Relaxed structures from a DFT study of Mn on Bi's site in SrBi2Ta2O9 (Cmc21)

They can include metastable forms and reference structures, such as a clean host or a free molecule. Learned potentials proposed many of the starting structures, and made any amorphous part.

A periodic cell (Bi15MnO72Sr8Ta16, charge +3, atomic moments summing to 1 μB), relaxed in r2SCAN with forces of up to 0.11 eV/Å left:
112
Lattice="0 0 -11.1166 0 11.1055 -5.5583 12.5713 -2.7764 0" pbc="T T T"
O 10.412 8.403 -15.497
O 1.688 8.375 -15.402
O 6.299 8.44 -15.106
O 8.592 4.557 -14.08
O 3.943 7.394 -14.106
Ta 10.433 4.213 -13.997
O 0.025 6.699 -14.029
Ta 2.077 6.975 -13.999
Sr 12.563 6.999 -13.998
Bi 7.509 6.757 -13.503
Bi 4.938 9.498 -13.485
O 10.489 2.754 -12.684
O 2.255 5.482 -12.698
O 10.409 8.321 -12.705
O 1.849 2.797 -12.578
O 10.828 5.563 -12.631
O 1.691 8.306 -12.617
O 6.246 5.391 -12.36
O 6.331 2.634 -12.314
O 6.245 8.218 -12.299
O 3.928 9.399 -11.362
O 8.535 1.081 -11.291
O 8.575 6.573 -11.338
O 12.512 7.177 -11.272
Sr 12.567 -1.402 -11.202
Ta 10.327 1.406 -11.222
Ta 1.865 4.245 -11.215
Sr 12.489 4.284 -11.218
O 0.055 4.505 -11.229
Ta 10.447 6.984 -11.224
Ta 2.057 9.735 -11.224
O 4.243 1.55 -11.028
Mn 5.803 1.484 -10.994
Bi 7.57 4.436 -10.775
Bi 7.567 -1.307 -10.737
Bi 4.954 7.13 -10.691
O 2.083 0.061 -9.88
O 10.868 0.097 -9.874
O 10.443 2.868 -9.931
O 2.328 5.624 -9.949
O 1.683 8.384 -9.861
O 10.432 8.433 -9.909
O 6.283 0.224 -9.783
O 6.333 2.684 -9.81
O 1.841 2.869 -9.835
O 10.807 5.628 -9.839
O 6.236 5.635 -9.581
O 6.245 8.438 -9.541
O 8.594 -0.952 -8.639
O 0.028 6.699 -8.575
O 12.51 -1.557 -8.549
Ta 10.484 -1.342 -8.464
O 8.582 4.552 -8.517
O 3.928 7.489 -8.507
Ta 2.157 1.437 -8.416
Sr 12.518 1.405 -8.376
Ta 10.431 4.212 -8.449
Ta 2.045 6.993 -8.428
Sr 12.557 7.007 -8.429
O 3.943 1.772 -8.124
Bi 7.478 6.755 -7.967
Bi 7.586 1.184 -7.935
Bi 4.93 3.886 -7.858
Bi 4.918 9.492 -7.93
O 2.111 5.504 -7.174
O 1.985 -0.041 -7.14
O 10.816 -0.002 -7.069
O 1.608 2.765 -7.058
O 10.475 2.751 -7.149
O 10.876 5.534 -7.075
O 1.658 8.308 -7.065
O 10.446 8.302 -7.141
O 6.292 -0.132 -6.817
O 6.35 2.704 -6.768
O 6.287 8.306 -6.756
O 6.203 5.488 -6.747
O 8.583 1.056 -5.809
O 3.935 3.775 -5.837
O 8.594 6.559 -5.767
O 3.909 9.276 -5.8
Sr 12.546 -1.377 -5.652
Ta 10.437 1.407 -5.665
O 12.559 1.662 -5.703
Ta 2.05 4.165 -5.67
Ta 10.454 6.941 -5.668
O 12.555 7.2 -5.715
Sr 12.552 4.188 -5.638
Ta 2.073 9.749 -5.641
Bi 7.537 4.383 -5.263
Bi 7.498 -1.289 -5.223
Bi 5.016 1.495 -5.245
Bi 4.968 7.169 -5.184
O 2.045 0.072 -4.354
O 2.137 5.622 -4.37
O 10.826 0.065 -4.289
O 1.696 2.839 -4.281
O 10.437 2.846 -4.348
O 10.859 5.597 -4.286
O 6.296 0.093 -4.034
O 6.314 2.854 -4.012
O 6.182 5.567 -3.963
O 3.956 1.754 -3.125
O 12.562 -1.532 -2.89
Ta 10.464 -1.336 -2.863
O 8.6 -0.936 -2.915
Ta 2.127 1.426 -2.88
Sr 12.53 1.412 -2.941
Bi 7.593 1.166 -2.585
Bi 5.117 4.006 -2.614
O 2.098 -0.045 -1.593
O 10.868 0.036 -1.484
O 6.266 0.134 -1.131

A periodic cell (Bi15MnO72Sr8Ta16, charge +4), relaxed in HSE06 with forces of up to 0.20 eV/Å left:
112
Lattice="0 0 -11.1166 0 11.1055 -5.5583 12.5713 -2.7764 0" pbc="T T T"
O 10.478 8.381 -15.515
O 1.729 8.336 -15.41
O 6.268 8.586 -15.219
O 8.675 4.609 -14.092
O 3.964 7.302 -14.104
Ta 10.492 4.174 -13.979
O 0.044 6.674 -14.045
Ta 2.082 6.946 -13.979
Sr 0.035 9.748 -14.002
Bi 7.642 6.752 -13.464
Bi 4.984 9.428 -13.376
O 10.495 2.694 -12.712
O 2.212 5.469 -12.684
O 10.361 8.254 -12.723
O 1.773 2.74 -12.615
O 10.901 5.508 -12.628
O 1.71 8.285 -12.619
O 6.379 5.337 -12.452
O 6.017 2.561 -12.359
O 6.286 8.147 -12.294
O 8.64 6.45 -11.351
O 8.639 0.921 -11.317
O 0.074 4.419 -11.275
O 12.527 7.177 -11.293
O 3.949 9.356 -11.341
Sr 0.025 1.342 -11.161
Ta 10.423 1.346 -11.211
Ta 1.931 4.176 -11.205
Sr 12.557 4.189 -11.207
Ta 10.57 6.957 -11.223
Ta 2.103 9.706 -11.211
O 4.051 3.654 -11.123
O 4.474 1.056 -10.958
Mn 5.122 2.436 -11.039
Bi 7.752 -1.655 -10.924
Bi 7.796 4.557 -10.73
Bi 5.007 7.08 -10.6
O 10.477 2.829 -9.965
O 2.076 0.011 -9.866
O 10.93 0.054 -9.864
O 2.164 5.58 -9.922
O 10.872 5.596 -9.859
O 1.69 8.344 -9.864
O 10.431 8.395 -9.936
O 6.102 2.695 -9.807
O 1.754 2.788 -9.835
O 6.369 5.649 -9.622
O 6.261 8.432 -9.527
O 8.629 -0.982 -8.715
O 8.662 4.557 -8.635
O 12.51 -1.624 -8.48
O 12.566 3.912 -8.541
O 3.946 7.321 -8.535
Ta 10.484 -1.371 -8.449
Ta 2.153 1.408 -8.402
Sr 12.56 1.37 -8.403
Ta 10.537 4.157 -8.445
Ta 2.095 6.964 -8.423
Sr 0.034 9.719 -8.413
O 3.921 1.783 -8.18
Bi 7.554 6.665 -7.917
Bi 5.041 9.548 -7.85
Bi 7.698 1.145 -7.729
Bi 4.951 3.879 -7.712
O 10.455 2.704 -7.18
O 10.492 8.262 -7.156
O 2.027 -0.071 -7.114
O 10.822 -0.039 -7.069
O 1.633 2.754 -7.053
O 2.083 5.496 -7.143
O 10.861 5.496 -7.069
O 1.688 8.282 -7.077
O 6.37 -0.217 -6.819
O 6.304 8.149 -6.762
O 6.391 2.657 -6.745
O 6.325 5.387 -6.745
O 8.631 1.049 -5.837
O 3.938 3.809 -5.792
O 3.92 9.246 -5.81
Sr 0.015 1.379 -5.681
O 12.552 1.643 -5.73
Ta 2.051 4.146 -5.659
O 8.635 6.625 -5.736
O 0.02 9.927 -5.732
Ta 10.532 1.388 -5.642
Ta 10.515 6.902 -5.645
Sr 0.026 6.95 -5.634
Ta 2.084 9.725 -5.638
Bi 7.591 4.351 -5.193
Bi 4.939 7.243 -5.179
Bi 7.515 -1.339 -5.15
Bi 5.069 1.506 -5.055
O 10.465 2.835 -4.374
O 2.049 0.015 -4.344
O 10.867 0.048 -4.297
O 1.693 2.801 -4.296
O 2.115 5.57 -4.345
O 10.908 5.574 -4.291
O 6.363 0.088 -3.996
O 6.238 3.015 -4.004
O 6.276 5.686 -3.994
O 3.944 1.686 -3.108
O 12.562 -1.612 -2.956
Ta 10.578 -1.399 -2.863
O 8.682 -0.951 -2.927
Ta 2.13 1.394 -2.877
Sr 0.009 4.167 -2.889
Bi 5.105 4.349 -2.752
Bi 7.706 0.903 -2.343
O 2.094 -0.058 -1.577
O 10.925 -0.029 -1.499
O 6.502 -0.353 -1.152

A periodic cell (Bi15MnO72Sr8Ta16, charge +3, net moment 1 μB), relaxed in HSE06 with forces of up to 0.22 eV/Å left:
112
Lattice="0 0 -11.1166 0 11.1055 -5.5583 12.5713 -2.7764 0" pbc="T T T"
O 10.481 8.382 -15.517
O 1.708 8.339 -15.415
O 6.277 8.566 -15.208
O 8.67 4.584 -14.065
O 0.038 6.672 -14.063
O 3.948 7.339 -14.112
Ta 10.493 4.172 -13.98
Ta 2.079 6.946 -13.99
Sr 0.029 9.743 -14.003
Bi 5.085 4.206 -13.738
Bi 7.611 6.737 -13.467
Bi 4.982 9.44 -13.378
O 10.517 2.69 -12.716
O 2.194 5.472 -12.699
O 10.371 8.251 -12.724
O 1.751 2.729 -12.626
O 10.911 5.503 -12.628
O 1.696 8.279 -12.624
O 6.025 2.604 -12.397
O 6.365 5.362 -12.408
O 6.269 8.148 -12.302
O 3.938 9.35 -11.358
O 8.664 0.932 -11.325
O 0.094 4.399 -11.278
O 8.648 6.44 -11.336
O 12.528 7.178 -11.29
Sr 0.03 1.35 -11.167
Ta 10.455 1.344 -11.214
O 4.02 3.685 -11.222
Ta 1.996 4.163 -11.204
Sr 12.567 4.163 -11.206
Ta 10.552 6.944 -11.225
Ta 2.09 9.702 -11.219
O 4.43 1.026 -11.049
Mn 5.11 2.399 -10.999
Bi 7.758 -1.674 -10.921
Bi 7.747 4.526 -10.742
Bi 5.024 7.08 -10.61
O 10.499 2.826 -9.964
O 2.066 0.008 -9.87
O 10.933 0.047 -9.863
O 2.163 5.583 -9.927
O 10.882 5.593 -9.858
O 1.688 8.343 -9.865
O 10.428 8.391 -9.941
O 6.119 2.728 -9.779
O 1.746 2.785 -9.833
O 6.363 5.652 -9.606
O 6.266 8.432 -9.522
O 8.631 -0.985 -8.716
O 8.663 4.544 -8.627
O 12.51 -1.632 -8.484
O -0.001 6.685 -8.534
O 3.941 7.329 -8.531
Ta 10.482 -1.375 -8.449
Ta 2.143 1.406 -8.409
Sr 12.566 1.372 -8.419
Ta 10.529 4.158 -8.45
Ta 2.094 6.963 -8.425
Sr 0.026 9.718 -8.416
O 3.908 1.791 -8.191
Bi 7.559 6.652 -7.918
Bi 5.039 9.527 -7.826
Bi 7.691 1.16 -7.732
Bi 4.954 3.869 -7.746
O 10.454 2.701 -7.183
O 2.087 5.49 -7.153
O 10.488 8.265 -7.163
O 2.026 -0.076 -7.123
O 10.822 -0.042 -7.072
O 1.619 2.748 -7.056
O 10.856 5.494 -7.07
O 1.681 8.281 -7.079
O 6.369 -0.203 -6.818
O 6.382 2.654 -6.753
O 6.309 8.134 -6.754
O 6.316 5.387 -6.738
O 8.635 1.049 -5.84
O 3.926 3.787 -5.815
O 3.912 9.229 -5.808
Sr 0.006 1.375 -5.682
O 12.548 1.652 -5.738
Ta 2.054 4.141 -5.667
O 8.635 6.643 -5.739
Ta 10.515 6.906 -5.65
O 0.009 9.93 -5.737
Ta 10.536 1.39 -5.646
Sr 0.022 6.953 -5.641
Ta 2.09 9.719 -5.641
Bi 7.562 4.353 -5.162
Bi 7.521 -1.308 -5.109
Bi 5.056 1.506 -5.071
Bi 4.968 7.181 -5.141
O 2.056 0.014 -4.354
O 10.458 2.835 -4.378
O 2.117 5.576 -4.36
O 10.871 0.047 -4.301
O 1.68 2.803 -4.304
O 10.893 5.573 -4.291
O 6.343 0.097 -3.982
O 6.235 2.991 -4.02
O 6.286 5.676 -3.961
O 3.926 1.722 -3.123
O 12.563 -1.622 -2.972
Ta 10.557 -1.394 -2.872
O 8.681 -0.939 -2.936
Ta 2.112 1.391 -2.879
Sr 0.018 4.165 -2.874
Bi 7.655 0.965 -2.29
O 2.084 -0.07 -1.59
O 10.934 -0.039 -1.504
O 6.506 -0.364 -1.129

A periodic cell (Bi15MnO72Sr8Ta16, charge +2, net moment 2 μB), relaxed in HSE06 with forces of up to 0.11 eV/Å left:
112
Lattice="0 0 -11.1166 0 11.1055 -5.5583 12.5713 -2.7764 0" pbc="T T T"
O 10.406 8.447 -15.533
O 1.655 8.383 -15.42
O 6.248 8.373 -15.097
O 12.522 3.939 -14.116
O 8.615 4.589 -14.132
O 3.877 7.309 -14.105
Ta 10.458 4.213 -14.004
Ta 2.021 6.973 -14.005
Sr 12.558 7.015 -14.001
Bi 7.489 6.693 -13.508
Bi 5.051 3.867 -13.351
Bi 4.903 9.445 -13.4
O 10.427 2.729 -12.747
O 1.951 5.543 -12.681
O 10.466 8.264 -12.739
O 1.714 2.805 -12.625
O 10.842 5.516 -12.615
O 1.649 8.325 -12.647
O 6.269 2.358 -12.374
O 6.348 5.318 -12.329
O 6.16 8.102 -12.302
O 3.961 4.024 -11.355
O 3.871 9.396 -11.399
O 12.444 1.613 -11.265
O 8.619 6.618 -11.291
O 12.532 7.182 -11.304
Sr 12.55 -1.341 -11.186
O 8.454 1.314 -11.172
Ta 10.526 1.458 -11.206
Ta 2.16 4.191 -11.215
Sr 12.566 4.19 -11.204
Ta 10.496 6.961 -11.221
Ta 2.022 9.744 -11.227
Mn 6.751 1.412 -10.966
Bi 7.584 -1.578 -10.732
Bi 7.762 4.532 -10.672
Bi 5.004 7.018 -10.624
O 10.436 2.928 -9.963
O 10.503 8.436 -9.965
O 2.077 0.061 -9.885
O 6.376 0.129 -9.9
O 1.732 2.849 -9.853
O 2.041 5.639 -9.914
O 1.66 8.389 -9.86
O 10.719 0.108 -9.845
O 6.633 2.669 -9.811
O 10.857 5.639 -9.841
O 6.336 5.644 -9.572
O 6.203 8.417 -9.541
O 12.49 -1.555 -8.576
O 8.581 -1.074 -8.518
O 12.529 3.956 -8.511
O 8.644 4.648 -8.527
O 3.896 7.418 -8.477
Ta 10.46 -1.36 -8.431
Ta 2.119 1.446 -8.442
Sr 12.549 1.408 -8.44
Ta 10.506 4.214 -8.414
Ta 2.049 7.009 -8.424
Sr 12.553 7.011 -8.418
O 3.895 1.804 -8.224
Bi 4.974 3.804 -7.875
Bi 7.652 1.079 -7.756
Bi 7.532 6.67 -7.846
Bi 4.996 9.492 -7.816
O 10.426 2.723 -7.191
O 10.416 8.274 -7.197
O 1.971 -0.004 -7.131
O 10.825 -0.02 -7.064
O 1.58 2.786 -7.082
O 2.041 5.548 -7.144
O 1.617 8.339 -7.079
O 10.867 5.539 -7.046
O 6.272 -0.219 -6.811
O 6.313 2.605 -6.77
O 6.234 5.418 -6.726
O 6.267 8.229 -6.676
O 3.893 3.8 -5.925
O 8.62 1.013 -5.784
O 3.87 9.309 -5.825
Sr 12.551 -1.376 -5.671
Ta 10.496 1.41 -5.651
O 12.527 1.675 -5.738
Ta 2.039 4.166 -5.691
O 8.609 6.615 -5.749
O 12.532 7.246 -5.723
Sr 12.554 4.197 -5.641
Ta 10.471 6.963 -5.649
Ta 2.057 9.756 -5.649
Bi 7.478 -1.443 -5.21
Bi 5.023 1.513 -5.164
Bi 7.499 4.32 -5.122
Bi 4.966 7.031 -5.102
O 10.403 2.881 -4.407
O 2.086 5.599 -4.365
O 1.992 0.065 -4.342
O 10.861 0.101 -4.275
O 1.675 2.833 -4.311
O 10.854 5.643 -4.281
O 6.315 0.057 -4.098
O 6.298 2.803 -4.009
O 6.228 5.622 -3.964
O 8.612 -1.031 -3.159
O 3.903 1.723 -3.061
O 12.507 -1.522 -2.888
Ta 10.481 -1.367 -2.887
Ta 2.082 1.434 -2.875
Sr 12.56 1.418 -2.866
Bi 7.664 1.022 -2.749
O 2.044 -0.01 -1.58
O 10.646 -0.006 -1.483
O 6.626 -0.118 -1.242

A periodic cell (Bi15MnO72Sr8Ta16, charge +1, net moment 3 μB), relaxed in HSE06:
112
Lattice="0 0 -11.1166 0 11.1055 -5.5583 12.5713 -2.7764 0" pbc="T T T"
O 10.406 8.44 -15.534
O 1.642 8.386 -15.425
O 6.258 8.382 -15.086
O 12.516 3.941 -14.124
O 8.613 4.597 -14.131
O 3.87 7.325 -14.105
Ta 10.452 4.217 -14.006
Ta 2.022 6.977 -14.015
Sr 12.551 7.006 -14
Bi 7.498 6.726 -13.482
Bi 5.073 3.899 -13.364
Bi 4.919 9.49 -13.414
O 10.421 2.738 -12.745
O 1.937 5.545 -12.69
O 1.637 8.324 -12.65
O 10.498 8.266 -12.74
O 1.692 2.802 -12.628
O 10.846 5.521 -12.618
O 6.461 2.605 -12.418
O 6.297 5.415 -12.301
O 6.169 8.151 -12.311
O 3.939 4.008 -11.381
O 3.863 9.411 -11.416
O 12.419 1.612 -11.258
O 8.618 6.646 -11.321
O 12.534 7.191 -11.295
Sr 12.53 -1.323 -11.208
O 8.447 1.313 -11.17
Ta 10.455 1.454 -11.207
Ta 2.137 4.194 -11.226
Sr 12.551 4.176 -11.208
Ta 10.474 6.959 -11.22
Ta 2.012 9.746 -11.233
Mn 6.66 1.416 -10.989
Bi 7.663 4.449 -10.663
Bi 5.017 7.049 -10.665
Bi 7.614 -1.488 -10.613
O 10.422 2.926 -9.956
O 10.488 8.437 -9.964
O 2.075 0.065 -9.895
O 1.723 2.851 -9.858
O 2.042 5.642 -9.921
O 1.655 8.392 -9.867
O 10.703 0.102 -9.842
O 10.848 5.64 -9.841
O 6.478 0.12 -9.733
O 6.521 2.726 -9.749
O 6.305 5.661 -9.563
O 6.202 8.436 -9.55
O 12.494 -1.56 -8.595
O 8.587 -1.136 -8.512
Sr 12.534 1.42 -8.451
O 12.524 3.956 -8.523
O 8.631 4.638 -8.518
O 3.878 7.446 -8.473
Ta 10.483 -1.364 -8.428
Ta 2.104 1.448 -8.449
Ta 10.483 4.218 -8.42
Ta 2.039 7.011 -8.43
Sr 12.542 7.019 -8.427
O 3.887 1.803 -8.244
Bi 4.988 3.782 -7.956
Bi 7.512 6.7 -7.863
Bi 7.613 1.099 -7.846
Bi 4.979 9.482 -7.823
O 10.426 2.728 -7.185
O 2.033 5.549 -7.152
O 10.413 8.275 -7.198
O 1.962 -0.003 -7.144
O 10.826 -0.023 -7.068
O 1.565 2.782 -7.09
O 10.873 5.54 -7.053
O 1.6 8.339 -7.082
O 6.261 -0.176 -6.807
O 6.302 2.606 -6.805
O 6.233 5.429 -6.737
O 6.253 8.238 -6.695
O 3.879 3.781 -5.939
O 8.62 0.999 -5.762
O 8.613 6.591 -5.764
O 3.857 9.305 -5.826
Sr 12.544 -1.37 -5.65
Ta 10.466 1.41 -5.653
O 12.524 1.67 -5.734
Ta 2.041 4.167 -5.698
Ta 10.466 6.965 -5.66
O 12.529 7.255 -5.73
Ta 2.043 9.759 -5.657
Sr 12.544 4.184 -5.647
Bi 7.49 -1.364 -5.177
Bi 5.017 1.529 -5.204
Bi 7.509 4.357 -5.153
Bi 4.99 7.049 -5.118
O 2.003 0.073 -4.351
O 10.396 2.879 -4.402
O 2.09 5.605 -4.374
O 10.855 0.095 -4.275
O 1.673 2.835 -4.311
O 10.853 5.642 -4.289
O 6.292 0.088 -4.074
O 6.305 2.802 -4.049
O 6.246 5.632 -3.975
O 8.595 -1.025 -3.131
O 3.902 1.749 -3.043
O 12.504 -1.528 -2.894
Ta 10.451 -1.355 -2.889
Ta 2.083 1.441 -2.881
Sr 12.54 1.419 -2.863
Bi 7.611 1.158 -2.735
O 2.047 -0.012 -1.589
O 10.648 -0.006 -1.481
O 6.51 0.031 -1.202

A periodic cell (Bi15MnO72Sr8Ta16, net moment 4 μB), relaxed in HSE06 with forces of up to 0.18 eV/Å left:
112
Lattice="0 0 -11.1166 0 11.1055 -5.5583 12.5713 -2.7764 0" pbc="T T T"
O 10.439 8.411 -15.549
O 1.664 8.381 -15.445
O 6.272 8.413 -15.117
O 12.545 3.931 -14.15
O 8.64 4.569 -14.133
O 3.896 7.329 -14.136
Ta 10.477 4.196 -14.026
Ta 2.053 6.961 -14.039
Sr 12.569 6.978 -14.015
Bi 7.521 6.716 -13.501
Bi 4.978 9.509 -13.457
Bi 5 3.94 -13.374
O 10.483 2.724 -12.757
O 10.481 8.256 -12.759
O 1.7 2.755 -12.652
O 2.002 5.521 -12.745
O 1.652 8.297 -12.666
O 10.877 5.511 -12.645
O 6.334 2.615 -12.395
O 6.299 5.41 -12.34
O 6.217 8.16 -12.344
O 3.918 3.966 -11.423
O 3.887 9.366 -11.412
O 8.572 1.15 -11.284
O 12.545 1.607 -11.289
O 8.642 6.581 -11.346
O 12.548 7.19 -11.315
Ta 2.044 9.72 -11.255
Sr 12.561 -1.346 -11.221
Ta 10.426 1.406 -11.238
Sr 12.561 4.141 -11.231
Ta 2.09 4.178 -11.24
Ta 10.487 6.941 -11.241
Mn 6.239 1.427 -10.943
Bi 7.619 4.412 -10.691
Bi 5.02 7.091 -10.698
Bi 7.603 -1.357 -10.617
O 10.465 2.879 -9.975
O 10.468 8.417 -9.979
O 2.095 0.06 -9.933
O 10.811 0.068 -9.87
O 1.748 2.827 -9.861
O 2.079 5.635 -9.95
O 10.877 5.614 -9.868
O 1.664 8.376 -9.884
O 6.411 2.798 -9.67
O 6.379 0.102 -9.636
O 6.304 5.668 -9.591
O 6.216 8.454 -9.574
O 12.521 -1.604 -8.586
O 8.626 -1.092 -8.583
O 8.65 4.599 -8.572
Ta 10.514 -1.377 -8.46
Ta 2.131 1.424 -8.463
Sr 12.555 1.405 -8.473
O 12.548 3.93 -8.537
Ta 10.495 4.191 -8.456
Ta 2.061 6.982 -8.453
O 3.895 7.41 -8.528
Sr 12.561 6.984 -8.45
O 3.917 1.781 -8.295
Bi 5.038 3.769 -8.051
Bi 7.604 1.128 -7.88
Bi 7.519 6.717 -7.896
Bi 4.988 9.503 -7.853
O 2.01 -0.046 -7.181
O 10.436 2.713 -7.201
O 2.073 5.511 -7.185
O 10.448 8.264 -7.214
O 10.85 -0.043 -7.092
O 1.599 2.751 -7.103
O 10.887 5.516 -7.084
O 1.635 8.309 -7.097
O 6.308 -0.183 -6.8
O 6.313 2.611 -6.816
O 6.272 5.411 -6.784
O 6.263 8.228 -6.75
O 3.894 3.734 -5.875
O 8.642 0.984 -5.789
O 12.537 1.654 -5.765
O 8.639 6.58 -5.804
O 12.557 7.229 -5.762
O 3.886 9.304 -5.834
Sr 12.563 -1.389 -5.672
Ta 10.487 1.393 -5.676
Ta 2.075 4.148 -5.711
Sr 12.565 4.163 -5.669
Ta 10.482 6.946 -5.689
Ta 2.063 9.742 -5.679
Bi 7.509 -1.291 -5.154
Bi 5.006 1.584 -5.182
Bi 7.502 4.348 -5.175
Bi 5.017 7.08 -5.154
O 2.051 0.058 -4.395
O 10.424 2.855 -4.416
O 2.104 5.605 -4.412
O 10.877 0.064 -4.304
O 1.665 2.825 -4.325
O 10.871 5.618 -4.317
O 6.302 0.108 -4.032
O 6.298 2.844 -4.046
O 6.286 5.67 -4.015
O 8.623 -0.991 -3.052
O 3.906 1.764 -3.069
O 12.541 -1.592 -2.956
Ta 10.475 -1.364 -2.906
Ta 2.079 1.42 -2.907
Sr 12.559 1.411 -2.872
Bi 7.577 1.184 -2.601
O 2.082 -0.049 -1.632
O 10.796 -0.03 -1.518
O 6.343 0.025 -1.174

A periodic cell (Bi15MnO72Sr8Ta16, charge -1, net moment 5 μB), relaxed in HSE06 with forces of up to 0.11 eV/Å left:
112
Lattice="0 0 -11.1166 0 11.1055 -5.5583 12.5713 -2.7764 0" pbc="T T T"
O 10.502 8.359 -15.504
O 1.658 8.332 -15.444
O 6.231 8.491 -15.121
O 3.905 7.318 -14.16
O 8.656 4.53 -14.144
O 0.003 6.676 -14.056
Ta 10.493 4.171 -14.022
Ta 2.08 6.936 -14.017
Sr 0.01 9.741 -14.019
Bi 7.497 6.752 -13.467
Bi 5.036 9.582 -13.507
Bi 4.986 3.907 -13.368
O 1.661 2.736 -12.659
O 10.457 2.716 -12.729
O 2.135 5.48 -12.716
O 10.887 5.511 -12.657
O 1.692 8.284 -12.658
O 10.464 8.265 -12.73
O 6.239 8.202 -12.37
O 6.199 2.589 -12.259
O 6.293 5.414 -12.322
O 8.643 1.009 -11.336
O 12.56 1.635 -11.332
O 3.898 3.661 -11.296
O 8.66 6.571 -11.326
O 3.923 9.326 -11.34
Ta 2.089 9.709 -11.254
O 0.017 9.968 -11.349
Sr 12.554 -1.421 -11.233
Ta 10.49 1.372 -11.243
Ta 2.081 4.123 -11.235
Sr 0.008 6.92 -11.243
Ta 10.494 6.926 -11.247
Bi 7.494 -1.13 -10.677
Bi 5.035 7.175 -10.705
Bi 7.572 4.378 -10.639
Mn 5.187 1.787 -10.514
O 2.02 0.005 -9.942
O 10.89 0.021 -9.883
O 1.617 2.791 -9.882
O 10.466 2.816 -9.945
O 2.096 5.57 -9.942
O 10.927 5.574 -9.891
O 1.681 8.345 -9.889
O 10.513 8.362 -9.945
O 6.267 0.181 -9.553
O 6.318 5.736 -9.557
O 6.253 8.502 -9.567
O 6.426 3.014 -9.379
O 3.92 1.748 -8.752
O 8.655 -1.019 -8.579
O 8.696 4.62 -8.587
O 3.915 7.305 -8.581
O 12.566 -1.632 -8.495
Ta 10.484 -1.384 -8.464
Ta 2.123 1.397 -8.501
Ta 10.514 4.174 -8.463
O 0.001 6.668 -8.547
Ta 2.087 6.943 -8.47
Sr 0.006 9.728 -8.468
Sr 0.002 4.152 -8.442
Bi 7.47 1.245 -7.978
Bi 5.091 4.018 -7.946
Bi 7.546 6.786 -7.909
Bi 5.034 9.549 -7.911
O 2.15 -0.056 -7.18
O 10.463 2.723 -7.167
O 2.096 5.499 -7.163
O 10.465 8.265 -7.172
O 10.864 -0.04 -7.093
O 1.747 2.728 -7.111
O 10.916 5.504 -7.097
O 1.67 8.278 -7.107
O 6.279 -0.113 -6.8
O 6.226 2.63 -6.755
O 6.337 5.407 -6.808
O 6.238 8.179 -6.792
O 0.003 4.378 -5.786
O 8.666 6.53 -5.802
O 12.563 7.17 -5.789
O 3.901 9.3 -5.784
O 8.647 1.009 -5.733
Sr 0.01 1.379 -5.706
Ta 10.473 1.366 -5.686
O 3.929 3.801 -5.739
Ta 2.096 4.14 -5.686
Sr 0.005 6.895 -5.677
Ta 10.498 6.917 -5.688
Ta 2.069 9.685 -5.688
Bi 7.536 -1.134 -5.132
Bi 5.012 1.612 -5.117
Bi 7.523 4.354 -5.106
Bi 5.013 7.146 -5.132
O 2.087 0.036 -4.383
O 10.514 2.816 -4.385
O 2.063 5.582 -4.378
O 10.904 0.017 -4.322
O 1.674 2.788 -4.327
O 10.907 5.569 -4.32
O 6.286 0.162 -3.999
O 6.246 2.921 -3.961
O 6.32 5.724 -4.018
O 8.656 -1.033 -3.053
O 0.003 1.131 -2.962
O 3.902 1.777 -3.001
Ta 10.483 -1.381 -2.911
Ta 2.067 1.388 -2.899
Sr 12.566 1.389 -2.907
Bi 7.467 1.248 -2.298
O 2.101 -0.069 -1.61
O 10.877 -0.045 -1.539
O 6.301 -0.172 -1.246
